Simulation summary

## cubic InTe (indium monotelluride) (No. 225), neutral oxygen in an interstitial position, 32-atom cell
PBEsol results
maximum host-atom displacement: 0.576 Å

## orthorhombic CCoMnTe(100) (No. 31), 8.8 Å film
r2SCAN results
remark: doubtful: it includes the strain energy of another functional's geometry
surface energy per unit area: 0.36 J/m2

## rhombohedral AsCdPSn(11-20) (No. 160), 8.5 Å film
PET-MAD-S 1.6 (machine-learned potential) results
surface energy per unit area: 0.59 J/m2

## hcp nickel(0001) (No. 194), 4.0 Å film
EAM (force field) results
surface energy per unit area: 1.75 J/m2
lab value: Ni (phase not stated): mean surface energy 1.81 J/m² (at melting point)

## rhombohedral Bi2GeTe4 (No. 160)
rSCAN results
remark: doubtful: it includes the strain energy of another functional's geometry
formation energy from the elements: -0.17 eV/atom
lab value: Bi2GeTe4 (R-3m): formation enthalpy -114 kJ/mol

## CaGaGeH (P3m1), (11-20) surface, 8.3 Å film
SevenNet-l3i5 (machine-learned potential) results
surface energy per unit area: 0.66 J/m2

## cubic Cu3Ru (No. 221)
PBEsol results
bulk elastic modulus: 201 GPa

## tetragonal CuHgZr4 (No. 123), neutral zirconium-on-mercury antisite defect, 24-atom cell, from the pure elements
PBE results
formation enthalpy: 0.72 eV

## rhombohedral BiFeO6RuTi (No. 146)
HSE06 results
net magnetic moment μ: 0.50 μB per atom

## trigonal AlBCO (No. 156), 2D slab, 5 layers
LDA results
remark: doubtful
vacuum work function: 3.37 eV

## tetragonal PdPtSi (No. 119), palladium-site copper, 1 in 8
PBE results
electronic density of states near the Fermi level (within about 0.4 eV): 0.435 states/eV per atom

## trigonal Cd3SSe2(11-20) (No. 164), 5.9 Å film
RPBE results
vacuum work function: 4.65 eV

## rhombohedral Bi2GeSe4 (No. 160)
r2SCAN+rVV10 results
formation energy from the elements: -0.33 eV/atom

## 4H-silicon carbide, neutral oxygen in an interstitial position, under -0.75% of biaxial strain in the (0001) plane, 32-atom cell
HSE03 results
theoretical largest eigenvalue gap in the neighborhood of the Fermi level: 2.321 eV
theoretical energy separation between the highest filled and lowest empty states: 2.321 eV
lab value: undoped SiC (4H, P63mc): band gap 3.26 eV (indirect)

## monoclinic NbO4V(010) (No. 14), 7.1 Å film
r2SCAN+D3(BJ) results
remark: doubtful: it includes the strain energy of another functional's geometry
surface energy per unit area: 1.43 J/m2

## cubic Ge3N4 (germanium nitride) (No. 220), nitrogen-site oxygen, 1 in 16
PBE results
remark: doubtful
ΔE_sub: -0.70 eV

## orthorhombic BaSnO3 (barium stannate) (No. 74)
SevenNet-l3i5 (machine-learned potential) results
cell volume per atom: 14.7 Å^3/atom
lab value: BaSnO3 (Pm-3m): volume 13.87 Å³/atom (diffraction)

## bcc tantalum(001), 9.8 Å film
PBEsol results
vacuum work function: 3.91 eV
lab value: work function 4.15 eV (single crystal, (001) face)

## zinc-blende ZnSe (F-43m)
PBE0@PBE results
theoretical band-gap energy: 3.10 eV
lab value: band gap 2.7 eV (zincblende, 298 K)

## Hf4S12TiZr, 2D slab
HSE06 results
theoretical band-gap energy: 1.47 eV

## TaCrC2 (P-6m2)
PBE results
electronic density of states near the Fermi level (within about 0.2 eV): 0.678 states/eV per atom
average band velocity magnitude at EF: 3.485 10⁵ m/s

## Bi2O3 (P-421c), (001) surface, 5.5 Å film
PET-OMAD-S (machine-learned potential) results
surface energy per unit area: 0.55 J/m2

## SrF2, (111) film, about 10 Å thick, with Cl for the outermost F
PBEsol results
VBM depth below vacuum: 8.60 eV

## rhombohedral Br3Cl3CsKPt(11-20) (No. 160), 15.0 Å film
PBEsol results
CBM depth below vacuum: 5.02 eV